Simulation summary

Measurements on Ag (Fm-3m) find a volume of 17.05 Å³/atom (293 K, diffraction). With r²SCAN+rVV10, we obtain for Ag (silver) (Immm) a V/N of 18 Å³/atom.

With G0W0 from r²SCAN (with r²SCAN's spin-orbit coupling added), we obtain for Cs2HgTe (Fm-3m) a computed smallest direct gap from G0W0 with spin-orbit coupling of 2.94 eV and a lowest direct bandgap relative to the fundamental bandgap (one-shot GW with spin-orbit interaction) of 0.17 eV.

Calculations on the (110) surface of W3Al (Pm-3n) with r2SCAN meta-GGA yield a surface energy γ of 3.2 J/m2.

Calculations on CuAl2O3(OH) (Cm) with r²SCAN+D4 yield a V/N of 9 Å³/atom.

Calculations on the (1 0 0) facet of Li2MgSiTe4 (I-42m) with r²SCAN+rVV10 yield a surface energy γ of 0.5 J/m2.

With HSE06 hybrid DFT, we obtain for NiHfO4 (P2/c) a computed smallest direct band-gap energy Eg,dir of 1.94 eV.

With r2SCAN meta-GGA, we obtain for Ti12Si17As7 (Amm2) a crystal binding energy relative to isolated atoms of 4.93 eV/atom and a total DOS at the Fermi energy of 0.228 per eV per atom.

With r2SCAN meta-GGA, we obtain for Co3NiBe4 (Im-3m) a V/N of 9 Å³/atom.

With r2SCAN meta-GGA, we obtain for orthorhombic barium metaniobate (C222_1) a net magnetization of 0.0 Bohr magnetons per atom.

Calculations on W3P (P4/nmm) with r2SCAN meta-GGA yield a V/N of 15 Å³/atom.

With r2SCAN meta-GGA, we obtain for MnNi2Ga3 (P-3m1) a ΔEf of -0.3 eV/atom.

Calculations on CaGa2Si2 (P-3m1) with r2SCAN meta-GGA yield a ΔEf of -0.3 eV/atom.

With r2SCAN meta-GGA, we obtain for Ca2Os3Rh (P6_3/mmc) a net magnetization of 0.0 Bohr magnetons per atom.

With r2SCAN meta-GGA, we obtain for the (1 1 1) facet of Li3InN2 (Ia-3) an ionization potential (IP) of 3.3 eV.

With r2SCAN meta-GGA, we obtain for TaWCN (Pmm2) a ΔEf of -0.7 eV/atom.

Calculations on the (1 1 0) facet of TlInP2 (I-42d) with the study of adsorption in HSE06+D4 (starting from r²SCAN+rVV10's structures) yield an O* adsorption energy ΔE_ads (hybrid DFT, HSE06+D4) of 0.73 eV, a S* adsorption energy ΔE_ads (hybrid DFT, HSE06+D4) of -0.35 eV and an E_ads(O) − E_ads(S) (HSE06+D4) of 1.08 eV.

With r2SCAN meta-GGA, we obtain for Hf4PdGe4 (Pnma) a ΔEf of -0.7 eV/atom.

With r²SCAN+U, we obtain for Co8(IO3F)(SO4)7 (Cm) a computed VBM–CBM gap of 3.5 eV.

Calculations on MgIn4ON4 (Pmn21) with the study of doping limits (r²SCAN+rVV10, against HSE06's band edges) yield a p-type Fermi level limit above Ev of 0.42 eV and an n-type Fermi-level pinning position below the conduction band edge of -2.02 eV.

With r2SCAN meta-GGA, we obtain for the (0 2 1) facet of Sr3Cu2Ge3 (Cmcm) a surface energy γ of 0.8 J/m2.

Calculations on Ca3EuSe2S2 (I4/mmm) with r²SCAN+rVV10 yield a mass density of 4.11 g/cm^3, an energy relative to competing phases of 28 meV/atom, a crystal binding energy relative to isolated atoms of 4.96 eV/atom and a total DOS at the Fermi energy of 0.14 per eV per atom.

With HSE06 hybrid DFT, we obtain for CsReSiN4 (P-3m1) a computed VBM–CBM gap of 2.4 eV.

Calculations on the (2 1 1) facet of SnO2 (tin dioxide) (Pbca) with r2SCAN meta-GGA yield a surface energy γ of 1.4 J/m2.

With r2SCAN meta-GGA, we obtain for Mn3Fe9Si4 (Amm2) a shear modulus μ of 86 GPa and an elastic modulus of 212 GPa.

Calculations on ordered W0.6Mo0.4O3 (Pnma) with r²SCAN+rVV10 yield a mass density of 6.28 g/cm^3, an energy relative to competing phases of 4 meV/atom and a crystal binding energy relative to isolated atoms of 6.23 eV/atom.

With r²SCAN+U+rVV10, we obtain for NiVTcO7 (P-3) a K0 of 58 GPa.

With r2SCAN meta-GGA, we obtain for Co4Ge3As (Pm) (no spin) a V/N of 13 Å³/atom.

Calculations on PdZr2AsTe2 (R-3m) with r2SCAN meta-GGA yield a shear modulus μ of 37 GPa and an elastic modulus of 98 GPa.

With RPBE, we obtain for the (001) surface of Cu2ZnHfS4 (I-42m) an E_ads(H) from RPBE of 1.17 eV.

As measured, NbAs (tetragonal, I41md) has a bulk modulus of 180 GPa (high-pressure XRD). Calculations on NbAs (Pmmn) with DFT (PBEsol) yield a K0 of 178 GPa.

Calculations on Ca7BeMn8Te8O48 (P1) with r²SCAN+U yield a K0 of 104 GPa.

Calculations on CuMn14Se14At (I-4) with r2SCAN meta-GGA yield a largest atomic magnetic moment of 4.26 μ_B, a μ_0M_s of 0.00 T and an energy advantage of parallel spin alignment over the best alternative arrangement of -124 meV per magnetic atom.